Calculated properties

Compound & Space group & Theory & Remark & Net moment [μB/atom] & measured \\
\hline
Sr3Co2O6 & C2/c & r2SCAN+U & - & 0.00 & Sr3Co2O6 (R-3c): saturation moment per atom = 0.4091 μB (powder, in a saturating field, SQUID magnetometry) \\
TlAlSiO4 & P21/c & r²SCAN & - & 0.00 & - \\
Ba2Ta3O9 & P-3m1 & r²SCAN & - & 0.00 & - \\
Cu2NiO3 & I4/mmm & r²SCAN & - & 0.00 & - \\
NaZn2GaTe4 & I-42m & r2SCANh & - & 0.00 & - \\
Ag2CdSiO4 & I-4 & HSE06 & - & 0.00 & - \\
BiSb3F20 & C2 & r2SCAN+D4 & - & 0.00 & - \\
Ga2AlAsTe3 & Cm & HSE06 & - & 0.00 & - \\
VB2O4 & C2/c & r2SCAN+U+rVV10 & - & 0.00 & - \\
Mn2CoB2 & Cmmm & r²SCAN & - & 1.39 & - \\
SrMg3SiN4 & I41/a & HSE06 & - & 0.00 & - \\
KCu2Se2 & I4/mmm & r²SCAN & - & 0.00 & - \\
Ag2HgO2 & P43212 & HSE06 & - & 0.00 & - \\
LuRu6P4 & P-6m2 & r²SCAN & - & 0.00 & - \\
La2SnTe & I41/amd & HSE06 & - & 0.00 & - \\
ScNb2C3 & P-3m1 & r²SCAN & - & 0.00 & - \\
CaHfS3 & Pnma & r2SCAN+rVV10 & - & 0.00 & - \\
K4Nb3O10 & I4/mmm & r²SCAN & the magnetic order is undecided & 0.06 & - \\
Cu2CdGeSeS3 & Cm & HSE06 & - & 0.00 & - \\
K2BaSnTe4 & I-42m & r²SCAN & - & 0.00 & - \\
KLaO2 & R-3m & r2SCAN+rVV10 & - & 0.00 & - \\
AgCdGaTe3 & C2221 & r2SCAN+rVV10 & - & 0.00 & - \\
Sc3Mg2Pd3 & P63/mcm & r²SCAN & - & 0.00 & - \\
MgCd3Se4 & P-43m & r²SCAN & - & 0.00 & - \\
cubic perovskite BaMoO3 & - & PBEsol & - & 0.00 & - \\
LaZrSbO6 & P312 & PBE0 & - & 0.00 & - \\
Y4PtAl3 & Pmm2 & r²SCAN & the magnetic order is undecided & 0.05 & - \\
Sm3AuO6 & P-1 & r²SCAN & 4f moments left out & 0.00 & - \\
Hf3Zr5N8 & P-6m2 & r²SCAN & - & 0.00 & - \\
Tl5Cd2Te5 & C2/m & r2SCAN+rVV10 & - & 0.00 & - \\
Li5MgIn2 & R-3m & r²SCAN & - & 0.00 & - \\
Cr8Tc & R-3 & r²SCAN & - & 0.00 & - \\